First-principles data

When WMoS4 (P-6m2) is calculated with GGA-PBEsol, the theoretical direct band gap is 1.549 eV. In experiments on Mo0.5W0.5S2 (alloy, 2H, P63/mmc), the smallest direct gap is 1.94 eV (80 K, reflectance spectroscopy).

When InGa2N3 (Cm) ((100) plane strained biaxially by +2%, remaining dimensions unchanged) is calculated with PBE0@PBE, the theoretical direct band gap is 1.904 eV.

We ran r²SCAN on YScInN3 (C2/m) and found that its theoretical direct band gap is 1.509 eV.

We ran HSE06@PBE on MoO3-II (P21/m) (uniaxial strain ∥ [010]: -0.8%) and found that its theoretical direct band gap is 4.399 eV. Experimentally, MoO3 (orthorhombic alpha-MoO3, Pnma) has a smallest direct gap of 3.2 eV (nanostructure, diffuse reflectance spectroscopy).

We ran HSE03 on TiSiO4 (P2) and found that its theoretical direct band gap is 5.216 eV.

When an atomically thin sheet of GeSe (in-plane uniaxial ε = -2%, ⊥ shortest lattice translation) is calculated with GGA-PBEsol, the theoretical direct band gap is 0.784 eV.

When BiAlO3 (R3m) (-2.4% biaxial strain in the (0001) plane) is calculated with r²SCAN, the theoretical direct band gap is 3.389 eV.

When Y2Se2Te (I-4m2) (at a pressure of 4 GPa) is calculated with GGA-PBE, the theoretical direct band gap is 0.482 eV.

We ran r²SCAN on rhombohedral BiFeO3 (R3c) and found that its theoretical direct band gap is 1.873 eV.

We ran HSEsol on CuInSe2 (P-4m2) and found that its theoretical direct band gap is 0.595 eV. Experiment gives CuInSe2 (chalcopyrite, I-42d) a band gap of 1.0 eV (298 K).

When Ca2ZnN2 (I4/mmm) is calculated with r²SCAN, the theoretical direct band gap is 1.364 eV. As measured, it has a smallest direct gap of 1.9 eV (crystalline Ca2ZnN2, powder).

When In3Ga3P5As (P3m1) (+1.5% shear strain between [1-100] and [0001]) is calculated with PBE0@PBE, the theoretical direct band gap is 1.409 eV.

We ran GW (G0W0@PBE) on In2SeS (Pmn21) and found that its theoretical direct band gap is 2.300 eV.

We ran HSE06@PBE on Sr6N2BiAs (Fm-3m) (on the lattice of Sr6N2BiSb) and found that its theoretical direct band gap is 1.200 eV.

We ran GW (G0W0@PBE) on BeCl2 (P-3m1) and found that its theoretical direct band gap is 8.526 eV.

When BaSb2O6 (P-31m) ((0001) in-plane biaxial strain of +1.6%) is calculated with PBE0@PBE, the theoretical direct band gap is 5.130 eV.